DFT results

r²SCAN predicts that tetragonal Ni<sub>3</sub>CuO<sub>4</sub> (P4/mmm, tetragonal) has an E<sub>f</sub> of -1.01 eV/atom.
r²SCAN gives SrCo3O4 (I-42m) an E<sub>f</sub> of -1.54 eV/atom.
r²SCAN predicts that trigonal MoBeK<sub>6</sub>O<sub>3</sub>F<sub>8</sub> (P3m1, trigonal) has an E<sub>f</sub> of -2.90 eV/atom.
r²SCAN+U gives rhombohedral FeF<sub>3</sub> an E<sub>f</sub> of -2.64 eV/atom. As measured, it has a formation enthalpy of -1020 kJ/mol.
r²SCAN gives orthorhombic Co<sub>2</sub>NiZn<sub>2</sub>Se<sub>5</sub> (C222<sub>1</sub>, orthorhombic) an E<sub>f</sub> of -0.49 eV/atom.
r²SCAN+U predicts that tetragonal Fe<sub>2</sub>LiF<sub>6</sub> (P4<sub>2</sub>nm, tetragonal) has an E<sub>f</sub> of -2.74 eV/atom.
r²SCAN+U+rVV10 predicts that cubic MnCsCl<sub>3</sub> (Pm-3m, cubic) has an E<sub>f</sub> of -1.98 eV/atom. When MnCsCl3 (MnCsCl3-I, rhombohedral, R-3m) is measured, the formation enthalpy is -228.8 kcal/mol (298 K, solution calorimetry).
r²SCAN gives tetragonal FeMn<sub>2</sub>NaO<sub>4</sub> (I-42m, tetragonal) an E<sub>f</sub> of -1.84 eV/atom.
r²SCAN gives trigonal K<sub>6</sub>MoO<sub>7</sub>SF<sub>4</sub> (P3m1, trigonal) an E<sub>f</sub> of -2.44 eV/atom.
r²SCAN gives tetragonal MnYSi (P4/nmm, tetragonal) an E<sub>f</sub> of -0.67 eV/atom.
r²SCAN+U predicts that tetragonal Mn<sub>2</sub>OCl<sub>4</sub> (I4<sub>1</sub>/amd, tetragonal) has an E<sub>f</sub> of -1.22 eV/atom.
r²SCAN predicts that LaMnSiF (P4/mmm) has an E<sub>f</sub> of -1.90 eV/atom.
r²SCAN+rVV10 gives tetragonal Ca<sub>9</sub>Sb<sub>4</sub>As<sub>2</sub>O<sub>2</sub> (I4/m, tetragonal) an E<sub>f</sub> of -1.65 eV/atom.
r²SCAN gives monoclinic HfLi<sub>2</sub>O<sub>3</sub> (C2/c, monoclinic) an E<sub>f</sub> of -3.01 eV/atom. As measured, HfLi2O3 (C2/c) has a formation enthalpy of -1774 kJ/mol (monoclinic, 298 K).
GGA-PBEsol predicts that B2 RhHf has an E<sub>f</sub> of -0.82 eV/atom. Experimentally, it has a formation enthalpy of -191.6 kJ/mol (experimental value quoted from Topor and Kleppa).
r²SCAN gives tetragonal BaYMgO<sub>5</sub>B (P4bm, tetragonal) an E<sub>f</sub> of -3.19 eV/atom.
r²SCAN predicts that tetragonal GaNi<sub>2</sub>Co<sub>3</sub>Mn<sub>2</sub> (P4mm, tetragonal) has an E<sub>f</sub> of -0.20 eV/atom.
r²SCAN predicts that orthorhombic Ni<sub>5</sub>Cu<sub>2</sub>O<sub>8</sub> (Immm, orthorhombic) has an E<sub>f</sub> of -1.00 eV/atom.
r²SCAN gives hexagonal BaAlBO<sub>3</sub>F<sub>2</sub> (P-62c, hexagonal) an E<sub>f</sub> of -3.45 eV/atom.
r²SCAN predicts that orthorhombic MnSiN<sub>2</sub> (Pna2<sub>1</sub>, orthorhombic) has an E<sub>f</sub> of -1.04 eV/atom.
r²SCAN+rVV10 predicts that orthorhombic MnLaAsO (Cmcm, orthorhombic) has an E<sub>f</sub> of -1.85 eV/atom.